Computed values

| Formula | Space group | Functional | Volume per atom [A^3/atom] | expt. |
|---|---|---|---|---|
| Ga3Ta4Zr2C3 | #15 | r2SCAN | 15 | - |
| InMnLaSe3 | #62 | r2SCAN+rVV10 | 27 | - |
| YAgRbBr6 | #5 | r2SCAN+rVV10 | 36 | - |
| BaSr3S4 | P4/mmm | r2SCAN+rVV10 | 29 | - |
| SnIn3Ca4 | #123 | r2SCAN | 28 | - |
| TiLiKTe3 | #11 | r2SCAN+rVV10 | 29 | - |
| Ho5PdBi2 | Pnma | r2SCAN+rVV10 | 27 | - |
| SnFr2Te2Se | #12 | r2SCAN+rVV10 | 46 | - |
| Y5HfP6 | C2/m | r2SCAN | 22 | - |
| Cs2KPa3S8 | Cm | r2SCAN+rVV10 | 34 | - |
| Ga3Ti12Ge | #47 | r2SCAN | 16 | - |
| Mo2PuLi2O10 | #2 | r2SCAN+U | 15 | - |
| ScCa2LiTe4 | #10 | r2SCAN+rVV10 | 29 | - |
| AgFr3F4 | #71 | r2SCAN | 26 | - |
| Ag2LaSr | #38 | r2SCAN | 30 | - |
| TaMo2Cr | P4mm | r2SCAN | 15 | - |
| Y6Si2PTe3 | #12 | r2SCAN+rVV10 | 27 | - |
| Zn3(AsO4)2·8H2O | C2/m | r2SCAN+rVV10 | 8 | - |
| Zn2SiO4 (zinc orthosilicate) | #121 | r2SCAN | 12 | Zn2SiO4 (R-3): volume 12.46 Å³/atom (diffraction) |
| CaSrSeS | #160 | r2SCAN+rVV10 | 26 | - |
| InZn2Ca3 | #65 | r2SCAN | 26 | - |
| ZnNa2KF6 | #14 | r2SCAN | 14 | - |
| ZnAuLa | #187 | r2SCAN | 23 | - |
| ZnHoPO | #166 | r2SCAN | 16 | - |
| VLiNa2F6 | #14 | r2SCAN+U | 11 | - |
| C10H22Cl4N2Pt | P21/c | r2SCAN+rVV10 | 9 | - |
| C12H11Br4NO2 | #4 | r2SCAN+rVV10 | 12 | - |
| CuBi3O6 | #4 | r2SCAN+U | 15 | - |
| RhLiKF6 | #149 | r2SCAN | 15 | - |
| Zn2Pt2Ti | #12 | r2SCAN | 15 | - |
| HfTiZn6 | P4/mmm | r2SCAN | 15 | - |
| Ru3Mn2Cr | #15 | r2SCAN | 13 | - |